According to BEEF-vdW, potassium monoferrite (KFeO$_{2}$) in #46 has a V/N of 16.6 Å^3/atom. When KFeO2 (Pbca) is measured, the volume is 15.55 Å³/atom (diffraction).
At the r2SCAN+rVV10 level, Tl3SbSe3 in P213 shows a V/N of 30.1 Å^3/atom.
According to r2SCAN+D4, Cl$_{3}$F$_{3}$H$_{2}$S$_{3}$ in #1 has a V/N of 19.0 Å^3/atom.
According to r2SCAN, HgI$_{2}$O$_{2}$Pb$_{2}$ in #12 has a V/N of 26.7 Å^3/atom.